- 2H-Ag: PET-OMAD-S (machine-learned potential) mean atomic volume 16.6 A^3/atom; vs measured: volume = 17.81 Å³/atom (diffraction)
- Ag2CuSn in Pmmn: PET-OMat-S (machine-learned potential) mean atomic volume 17.9 A^3/atom
- w-BN in P63mc: PET-OMat-S (machine-learned potential) mean atomic volume 6.0 A^3/atom; vs measured: BN (F-43m): volume = 5.91 Å³/atom (diffraction)
- tetragonal Al2GaAs3 in I-4m2, no. 119: DFT-PBEsol mean atomic volume 23.0 A^3/atom
- tetragonal Co2CaP2 in I4/mmm, no. 139: DFT-PBEsol mean atomic volume 13.6 A^3/atom
- Hg2Zn3S4Se in R3m: PET-MAD-S 1.6 (machine-learned potential) mean atomic volume 22.7 A^3/atom
- tetragonal ordered Sc0.5In0.5N in I4_1/amd, no. 141: MACE-MPA-0+D3(BJ) (machine-learned potential) mean atomic volume 11.9 A^3/atom
- rhombohedral TiOF in R-3m, no. 166: MACE-MPA-0 (machine-learned potential) mean atomic volume 10.1 A^3/atom